Computed values

PBEsol gives CdZnTe2 in R3m ((0001)-plane biaxial strain: -4.5%, cell clamped out of plane) a computed band-gap energy of 0.9 eV. PBE0@PBE gives ZnSiN2 in P3m1 (ε_biax = +0.75% in the (0001) plane) a computed band-gap energy of 2.7 eV. LDA predicts that Si7C3 in Imm2 (under 16 GPa pressure) has a computed band-gap energy of 0.0 eV. LDA (VWN) predicts that ZrNBr in Pmmn has a computed band-gap energy of 1.7 eV. HSE06@PBE gives In3GaP4 in Cm (uniaxial strain ε = +0.5% along [001]) a computed band-gap energy of 1.3 eV. In experiments on In0.75Ga0.25P (P63mc), the band gap is 1.6 eV (nanostructure, 10 K, photoluminescence assigned to band-to-band emission). PBEsol predicts that Mg3NiO4 in Pm-3m (remark: not the ground state) has a computed band-gap energy of 0.0 eV. PW91 predicts that LaAgOS in P3m1 (ε_biax = +1.6% in the (0001) plane) has a computed band-gap energy of 0.4 eV. HSE03 predicts that PbSnSSe in C2 (remark: doubtful: the step to a band edge, which was taken from another method's bands, may not hold here) has a computed band-gap energy of 0.0 eV. PBE+D3(BJ) predicts that W3NbS7Se in P3m1 (ε_biax = +2% in the (0001) plane) has a computed band-gap energy of 0.0 eV. HSE03 predicts that K2CuSbI6 in Fm-3m has a computed band-gap energy of 0.5 eV. PBE0@PBE gives Pb2ZrSnO6 in Amm2 (ε_biax = -3% in the (100) plane) a computed band-gap energy of 4.6 eV. PBEsol gives ZrTiCrC in P-6m2 a computed band-gap energy of 0.0 eV. vdW-DF-cx predicts that Si8C7Ge in Pm has a computed band-gap energy of 0.0 eV. GLLB-SC gives Ge2N2O in Cmc2_1 (uniaxial strain ε = +2.4% along [001]) a computed band-gap energy of 4.2 eV. GW (G0W0@PBE) predicts that zinc blende AlSb ((001)-plane biaxial strain: +3%, cell clamped out of plane) has a computed band-gap energy of 1.5 eV. As measured, unstrained AlSb (F-43m) has a band gap of 1.68 eV (27 K). PBE gives C14 Laves phase Be2Cr (remark: doubtful) a computed band-gap energy of 0.0 eV. LDA gives PbSe in P6_3/mmc a computed band-gap energy of 1.0 eV. In the lab, PbSe (Fm-3m) shows a band gap of 0.27 eV (powder, diffuse reflectance). PBE gives Ta3NbO10 in P4mm a computed band-gap energy of 1.3 eV. WC gives RuNiGeSi in Pmn21 a computed band-gap energy of 0.0 eV. GW (G0W0@PBE) gives InBNP in P-6m2 (under 1 GPa pressure) a computed band-gap energy of 0.8 eV. GFN1-xTB (tight binding) gives Y3Si6N11 in P4bm a computed band-gap energy of 0.5 eV. HSE06 predicts that Nb2O5 in Pbam (-0.75% biaxial strain in the (001) plane) has a computed band-gap energy of 3.9 eV. Experimentally, unstrained Nb2O5 (phase not stated) has a band gap of 3.49 eV. HSE06@PBE gives tetragonal ZrOS a computed band-gap energy of 1.9 eV. LDA predicts that PtNi3GeSi3 in Pm ((010)-plane biaxial strain: +2.4%, cell clamped out of plane) has a computed band-gap energy of 0.0 eV.